At the r2SCAN+rVV10 level, Ge2SSe3 (C2/m) shows a density of states within about 0.4 eV of the Fermi level of 0.173 states/eV per atom.
At the r2SCAN+SOC level, HfZr4WN6 (P3m1) shows a volume of 11.6 Å³/atom.
According to DFT-PBEsol, Hg7STe6 (R-3m) has a formation energy of -0.06 eV/atom.
At the PET-OMAD-S (machine-learned potential) level, glaserite-type Mo2NaCs3O8 shows a shear modulus (Hill average) of 12.15 GPa, a Young's modulus (Hill average) of 31.42 GPa, an elastic constant C11 of 42.67 GPa, an elastic constant C12 of 20.54 GPa, an elastic constant C13 of 8.70 GPa and an elastic constant C33 of 67.05 GPa.
At the DFT-PBEsol level, PtWV6 (I4/mmm, no. 139) shows a bulk modulus of 236 GPa.
According to optB88-vdW, Ta3CN2 (Amm2, no. 38) (remark: doubtful: it includes the strain energy of another functional's geometry) has a formation energy of -1.03 eV/atom.
At the TASK level, SnCs2Cl3I (I4mm, no. 107) shows a hole mass (harmonic mean over directions) of 0.284 m_e.
According to DFT-r2SCAN, CSi3Ge4 (R3m, no. 160) has a calculated band gap of 0.00 eV.
At the DFT-r2SCAN level, La3CoSn (Pm-3m) (+0.8% biaxial strain in the (111) plane) shows a lowest optical phonon at the zone centre (negative if imaginary) of 59.42 cm⁻¹.
According to EAM (force field), Ni4Ta (I4/m, no. 87) (remark: without LO-TO splitting) has a highest zone-center phonon frequency of 286 cm-1.
According to AM05, SnSrAg2Cl6 (R3, no. 146) has a calculated band gap of 2.75 eV.
According to DFT (LDA), AgSc2Cd (P4/mmm, no. 123) has a volume of 19.4 Å³/atom.
At the LAK level, CrB-type VB shows a volume of 9.2 Å³/atom. In the lab, it shows a volume of 9.16 Å³/atom (295 K, diffraction).
At the PET-OMat-S (machine-learned potential) level, Al3P2As (P3m1, no. 156) (remark: without LO-TO splitting) shows a highest zone-center phonon frequency of 427 cm-1.
At the SevenNet-l3i5 (machine-learned potential) level, AlGaHgSc (Pmmm, no. 47) shows a shear modulus (Hill average) of 22.97 GPa, a Young's modulus (Hill average) of 62.71 GPa, a Poisson's ratio (Hill average) of 0.365, a longitudinal speed of sound in a polycrystal of 3.785 km/s, a transverse speed of sound in a polycrystal of 1.744 km/s and an elastic Debye temperature of 220.0 K.
At the DFT-r2SCAN level, baddeleyite-type HfO2 (pressurized to 4 GPa) shows an elastic Debye temperature of 483.0 K. When HfO2 (P21/c) at ambient pressure is measured, the Debye temperature is 484 K (polycrystal, from elastic constants, from sonic-resonance elastic moduli).
At the DFT-HSE06 level, CrVCoSi (F-43m) (remark: doubtful) shows a calculated smallest direct gap of 1.426 eV.
At the PBEsol+DMFT level, ZnFeY2C (P4/mmm, no. 123) shows a largest lasting moment of a d shell in the paramagnet of 0.364 μB, a largest instantaneous moment of a d shell of 1.823 μB and a mass enhancement of the quasiparticles of 1.341.
At the MACE-MPA-0+D3(BJ) (machine-learned potential) level, InGaTe2S (Cm) shows a bulk modulus of 28 GPa.
At the r2SCAN+D3(BJ)-ATM level, CO2 (Pnma, no. 62) (pressurized to 3 GPa) shows a volume of 11.8 Å³/atom. Experimentally, CO2 (Pa-3) at ambient pressure has a volume of 14.82 Å³/atom (150 K, diffraction).
At the HSE12s level, Hf2NbSe2Te4 (P3m1) (+1.5% uniaxial strain along [11-20], other dimensions held) shows a density of states within about 0.2 eV of the Fermi level of 0.321 states/eV per atom.
At the DFT-r2SCAN level, CsRbGeBr4 (I4mm) (+2% biaxial strain in the (110) plane, other dimensions held) shows a lowest optical phonon at the zone centre (negative if imaginary) of -84.23 cm⁻¹, a mean electronic relative permittivity of 4.350 and a long-wavelength refractive index (mean over directions) of 2.086.
At the DFT-PBEsol level, CdPdInBa (R3m, no. 160) shows an elastic constant C13 of 25.34 GPa, an elastic constant C33 of 49.34 GPa, an elastic constant C44 of 17.56 GPa, a Poisson's ratio (Hill average) of 0.314, a longitudinal speed of sound in a polycrystal of 3.161 km/s and a transverse speed of sound in a polycrystal of 1.646 km/s.
According to DFT-PBEsol, Al3Ga2InP6 (P3m1, no. 156) has a lowest optical phonon at the zone centre (negative if imaginary) of 43.56 cm⁻¹.